Simulation summary

| Compound | Space group | Case | experiment | Functional | Result |
|---|---|---|---|---|---|
| MgAgGaS3 (magnesium silver gallium sulfide) | Cm | - | - | DFT-HSE06 | lattice constant a 3.875 Å; lattice constant b 5.775 Å; lattice constant c 6.869 Å; density 3.726 g/cm³; mean distance to the nearest neighbour 2.344 Å; mean distance from S to its 4 nearest neighbours 2.438 Å |
| In8SnPb | C2/m | - | - | DFT-r2SCAN | lattice constant a 28.22 Å; lattice constant b 3.482 Å; lattice constant c 5.612 Å; density 7.639 g/cm³; mean distance to the nearest neighbour 3.249 Å; β of the conventional cell 101.2 ° |
| kawazulite (Bi2Te2Se) | - | - | a = 4.298 Å (tetradymite type), density 7.5 g/cm³ (kawazulite) | r²SCAN+D3(BJ) | lattice constant a 4.302 Å; lattice constant c 30.83 Å; density 7.582 g/cm³; mean distance to the nearest neighbour 3.051 Å; shortest distance from Bi to its first shell of neighbours 3.040 Å; longest distance from Bi to its first shell of neighbours 3.095 Å |
| CrSi | P213 | - | a = 4.607 Å, density 5.43 g/cm³ (pycnometry) | DFT-r2SCAN | lattice constant a 4.558 Å; density 5.619 g/cm³; mean distance to the nearest neighbour 2.283 Å |
| C1 N2 O2 Y2 | P-3m1 | +1.5% equibiaxial strain in (0001) | - | DFT-r2SCAN | lattice constant a 3.762 Å; lattice constant c 8.101 Å; density 4.178 g/cm³; mean distance to the nearest neighbour 1.813 Å; shortest distance from C to its first shell of neighbours 1.230 Å; longest distance from C to its first shell of neighbours 1.230 Å |
| CsCl-type RuAl | - | - | a = 2.992 Å (quoted from Fleischer et al.), density 7.87 g/cm³ (CsCl type (B2), theoretical density) | DFT-r2SCAN | lattice constant a 2.982 Å; density 8.015 g/cm³; mean distance to the nearest neighbour 2.583 Å; mean distance from Ru to its 8 nearest neighbours 2.583 Å |
| CaY2SnO6 (calcium yttrium tin oxide) | R3 | - | - | DFT-r2SCAN | lattice constant a 5.678 Å; lattice constant c 14.92 Å; density 5.174 g/cm³; mean distance to the nearest neighbour 2.137 Å |
| Cd2 Se1 Te2 Zn1 | I-4m2 | - | - | DFT-HSE06 | lattice constant a 4.442 Å; lattice constant c 18.88 Å; density 5.566 g/cm³; mean distance to the nearest neighbour 2.677 Å; shortest distance from Te to its first shell of neighbours 2.674 Å; longest distance from Te to its first shell of neighbours 2.816 Å |
| Mg2 S3 Te2 Zn3 | R3m | ε_[1-100] = -1%, uniaxial | - | DFT-HSE06 | lattice constant a 4.100 Å; lattice constant c 50.24 Å; density 4.032 g/cm³; mean distance to the nearest neighbour 2.441 Å; shortest distance from Mg to its first shell of neighbours 2.469 Å; longest distance from Mg to its first shell of neighbours 2.475 Å |
| LaAu2Ag2 | I4/mmm | - | - | DFT-PBEsol | lattice constant a 4.018 Å; lattice constant c 13.21 Å; density 11.66 g/cm³; mean distance to the nearest neighbour 2.838 Å |
| intermetallic Nb3CuAu2Zn6 | Cmmm | ε_[010] = -2.4%, uniaxial | - | DFT-r2SCAN | lattice constant a 4.059 Å; lattice constant b 11.77 Å; lattice constant c 7.648 Å; density 10.26 g/cm³; mean distance to the nearest neighbour 2.674 Å; shortest distance from Cu to its first shell of neighbours 2.642 Å |
| intermetallic LaIrAl5 | P4/mmm | - | - | DFT-r2SCAN | lattice constant a 4.364 Å; lattice constant c 7.109 Å; density 5.716 g/cm³; mean distance to the nearest neighbour 2.707 Å |